Computed values

Compound & Symmetry & Case & expt. & Functional & Remark & Volume [Å³ per atom] \\
\hline
CsCaP & P4/nmm, No. 129 & - & - & r2SCAN & - & 34.9 \\
MgLa$_{2}$Ga$_{3}$ & P4/mmm, No. 123 & - & - & HSE06 & - & 24.0 \\
Sr$_{2}$GaNbO$_{6}$ & I4/m, No. 87 & - & - & SCAN & - & 12.2 \\
CaYCu$_{2}$Ga$_{4}$ & Amm2, No. 38 & - & - & PET-OMat-S (machine-learned potential) & - & 18.3 \\
BaAg$_{2}$GeSSe$_{3}$ & P1, No. 1 & uniaxially strained by -2% along [100] & - & r2SCAN & - & 26.1 \\
SrMgAg$_{2}$In$_{2}$ & P-3m1, No. 164 & - & - & PET-MAD-S 1.6 (machine-learned potential) & - & 24.6 \\
PtGeSi & F-43m, No. 216 & - & - & MACE-MPA-0 (machine-learned potential) & - & 17.1 \\
BeHg$_{4}$SSe$_{4}$ & R3m, No. 160 & - & - & PET-OMat-S (machine-learned potential) & - & 27.2 \\
Hf$_{2}$PbAs$_{3}$ & P-4m2, No. 115 & - & - & PBEsol & - & 20.3 \\
IrSb$_{2}$ & Fm-3m, No. 225 & - & - & r2SCAN & - & 22.4 \\
CaZnAs & C2/m, No. 12 & - & - & r2SCAN & - & 22.7 \\
copper indium telluride & I-42d, No. 122 & - & volume = 29.33 Å³/atom (diffraction) & LDA & - & 29.3 \\
AgMnSe$_{2}$ & I-42d, No. 122 & - & - & MACE-MPA-0 (machine-learned potential) & not the ground state & 25.8 \\
chalcopyrite ZnSiAs2 & I-42d & - & - & LDA & - & 20.8 \\
potassium hexafluoroosmate(V) & R-3, No. 148 & - & volume = 15.14 Å³/atom (diffraction) & MS0 & - & 14.9 \\
NbPt2 & Immm & -1.6% biaxial strain in the (001) plane & unstrained NbPt2 (Immm): volume = 15.60 Å³/atom (diffraction) & SOGGA11 & - & 15.4 \\
LuAlTa2O8 & Imm2 & - & - & HSE06 & - & 11.6 \\
Ga$_{2}$AlAsSb$_{2}$ & I-4m2, No. 119 & uniaxially strained by -2% along [110] & - & HSE06 & - & 21.4 \\
Cd3ZnSe4 & R3m & - & - & MACE-MPA-0 (machine-learned potential) & - & 28.5 \\
CsRb3HFBr2 & Pm & - & - & r2SCAN & - & 33.8 \\
Pb$_{4}$CdS$_{3}$Se$_{2}$ & I4mm, No. 107 & (110) biaxial strain, ε = +1.5% & - & HSE06 & - & 27.4 \\
Ga$_{3}$AsSb$_{2}$ & P3m1, No. 156 & - & - & PBEsol & - & 26.6 \\
Sn3Ge8Pb & P3m1 & -0.75% biaxial strain in the (11-20) plane & - & rVV10 & - & 29.2 \\
NiCuBi$_{2}$ & P-3m1, No. 164 & - & - & LDA & - & 19.4 \\
Zn$_2$Rb$_3$KSe$_4$ & Cm & - & - & PBEsol & - & 30.8 \\
Sc$_{2}$N & R-3m, No. 166 & - & - & LDA & - & 15.3 \\
Ti$_{2}$Sn$_{3}$S$_{10}$ & P-3m1, No. 164 & - & - & r2SCAN+D3(BJ) & - & 21.5 \\
HfTaTi2N4 & Pmmm & - & - & PET-MAD-S 1.6 (machine-learned potential) & - & 10.4 \\
NiPtAu2 & P2/m & - & - & r2SCAN+rVV10 & - & 15.3 \\
Cs$_{2}$TeS$_{2}$ & Cmc2$_{1}$, No. 36 & - & - & vdW-DF-cx & - & 34.4 \\
VTiSi & I4/mmm, No. 139 & - & - & HSE03 & - & 14.2 \\
GaAlN$_{2}$ & P4/nmm, No. 129 & - & - & PBEsol & - & 8.9 \\